formula & space group & experimental value & method & volume per atom [A^3/atom] \\
\hline
CaHfN$_{2}$ & R$\bar{3}$m & - & HSE06 hybrid DFT & 13.0 \\
CsNa2Au3S3 & Pmma & - & DFT (PBEsol) & 26.3 \\
U$_{2}$Co$_{3}$Si & P6$_{3}$/mmc & - & r2SCAN meta-GGA & 14.1 \\
Ba(OH)Br·2H$_{2}$O & P4/nmm & volume = 12.17 Å³/atom (diffraction) & r2SCAN+rVV10 & 12.0 \\
LiNi$_{3}$AlO$_{5}$ & C2/m & - & r2SCAN+U & 8.7 \\
thallium monosulfide (TlS) & Cmce & TlS (I4/mcm): volume = 25.76 Å³/atom (diffraction) & r2SCAN+rVV10 & 28.5 \\
H3B7O9 & R3 & - & DFT (PBE) & 27.8 \\
RbAg$_{4}$Sb$_{2}$ & R$\bar{3}$m & - & r2SCAN meta-GGA & 26.2 \\